DFT results

crystal & space group & case & method & remark & result & observed \\
\hline
B1 Cl1 S13 Ti6 & R3, rhombohedral & - & HSE06+D3 & - & magnetic moment per atom 0.00 μB/atom & - \\
Rb12Zn17SnS24 & C2 & - & hybrid DFT (HSE06) & - & calculated band gap E_g 2.71 eV & - \\
CuIr2O6 & P321 & (21-31) surface & DFT (r2SCAN) & - & E_surf 1.58 J/m^2 & - \\
P3 Pt7 Sc1 Y2 & I-4m2, tetragonal & - & DFT (r2SCAN) & - & volume 17.0 Å3/atom & - \\
KSH & P21/m & - & HSEsol & - & formation energy from the elements -0.86 eV/atom & KSH (R-3m): formation enthalpy -265.1 kJ/mol (298 K) \\
Si2H2S3 & Pnma & - & HSE06+D3 & - & calculated band gap E_g 4.48 eV & - \\
Al3 Cu2 Mg1 P1 S5 & P-4, tetragonal & - & hybrid DFT (HSE06) & - & calculated minimum direct energy gap 2.74 eV & - \\
LaAs2 (lanthanum diarsenide) & P21/c, monoclinic & - & r²SCAN+rVV10 & - & volume 25.1 Å3/atom & LaAs2 (Cc): volume 24.90 Å³/atom (295 K, diffraction) \\
Al2 Ca1 Zn3 & Cmmm, orthorhombic & - & DFT (r2SCAN) & - & volume 17.9 Å3/atom & - \\
Cu2ZnSiTe4 & I-4 & - & hybrid DFT (HSE06) & - & calculated band gap E_g 1.42 eV & Cu2ZnSiTe4 (tetragonal, I-42m): band gap 1.47 eV \\
Mg4 Mn1 O5 & I4/m, tetragonal & - & r²SCAN+rVV10 & - & CB to CB+1 separation ΔE at the CBM k-point 0.75 eV; smallest separation ΔE_min to the next band for near-edge hole states 0.16 eV; lowest hole effective mass in any crystal direction 1.09 m_0; splitting between the spin-up and spin-down valence band maxima 0.00 eV; energy separation to the next band at the valence band maximum 0.25 eV & - \\
Cu2 Hf3 Ir3 Sb3 Sc2 Sn2(01-18) & R3m, rhombohedral & - & DFT (r2SCAN) & may be polar & E_surf 1.78 J/m^2 & - \\
Co5 Si9 Th5 Y3 & Amm2, orthorhombic & - & DFT (r2SCAN) & the magnetic order is undecided & site magnetic moment (max.) 0.77 Bohr magnetons; μ_0M_s 0.02 T; spin polarization ratio at the Fermi energy (absolute value) 10 % & - \\
Be2 Cu1 Ga1 Te4(110) & I-4, tetragonal & - & r²SCAN+rVV10 & - & E_surf 0.62 J/m^2 & - \\
Li3 Na3 Sb2(10-10) & P3m1, trigonal & - & r²SCAN+rVV10 & - & E_surf 0.43 J/m^2 & - \\
F2 N3 Th1 Y3 & R3m, rhombohedral & - & DFT (r2SCAN) & - & magnetic moment per atom 0.00 μB/atom & - \\
Mg3TeO6 (magnesium orthotellurate) & C2/c, monoclinic & - & DFT (r2SCAN) & - & volumetric mass density 4.44 g/cm^3; E_coh per atom 4.75 eV/atom & Mg3TeO6 (rhombohedral Mg3TeO6 type, R-3): density 4.47 g/cm³ (X-ray density) \\
N1 Sn3 Zr5 & P63/mcm, hexagonal & - & DFT (r2SCAN) & - & volume 19.9 Å3/atom & - \\
titanite-type CaSi2O5 & C2/c, monoclinic & - & DFT (r2SCAN) & - & modulus of rigidity 77 GPa; elastic modulus 201 GPa & - \\
B1 Cu1 Pt2(201) & Pnma, orthorhombic & - & DFT (r2SCAN) & - & E_surf 1.56 J/m^2 & - \\
Al10 Fe1 Mo9 O30 & P1, triclinic & - & r²SCAN+U & - & formation energy from the elements -2.56 eV/atom & - \\
La5ThAlGe5 & P21/m & (23-1) surface & DFT (PBEsol) & - & E_surf 0.97 J/m^2 & - \\
Fe7Ir6Sb7 & R3 & - & DFT (r2SCAN) & - & site magnetic moment (max.) 3.28 Bohr magnetons; μ_0M_s 0.54 T; spin polarization ratio at the Fermi energy (absolute value) 20 %; min(E_non-FM) − E_FM -10 meV per magnetic atom & - \\
O1 S1 Te2 Zn4 & I-4, tetragonal & - & HSE06+D3 & - & formation energy from the elements -0.78 eV/atom & - \\
Ca1 Cs2 Ge1 O4 & I-4, tetragonal & - & hybrid DFT (HSE06) & - & calculated band gap E_g 5.10 eV & - \\
In1 Rh2 Sb1 Sn2 & Fmm2, orthorhombic & - & DFT (r2SCAN) & - & formation energy from the elements -0.37 eV/atom & - \\
Pd5Au2Hg2Sb & Cmmm & - & DFT (r2SCAN) & - & volumetric mass density 14.03 g/cm^3; signed distance to the hull of all other phases (positive above) 57 meV/atom; E_coh per atom 3.30 eV/atom; DOS at the Fermi level 0.42 per eV per atom & - \\
Ag2 Be1 S2 Se2 Si1 & C2, monoclinic & - & derived from a search for surface states (r²SCAN+rVV10) & a learned potential puts a cut that couldn't be used 0.13 J/m² lower & fraction of the bulk semilocal band gap retained at the surface 93 % & - \\
Ba1 N2 Ti1 & P4/nmm, tetragonal & - & r²SCAN+rVV10 & - & volume 15.8 Å3/atom & - \\
Bi1 Ga2 Sb1 & I-42d, tetragonal & - & r²SCAN+rVV10 & - & formation energy from the elements -0.10 eV/atom & - \\
Hf2 Mn1 N5 Sc2 & C2/m, monoclinic & - & DFT (r2SCAN) & - & volumetric mass density 8.34 g/cm^3; signed distance to the hull of all other phases (positive above) 13 meV/atom; E_coh per atom 6.62 eV/atom; DOS at the Fermi level 0.17 per eV per atom & - \\
Cs1 S3 Ta1 & Cmc21, orthorhombic & - & DD-r²SCANH with spin-orbit coupling & - & calculated band gap E_g 1.54 eV & - \\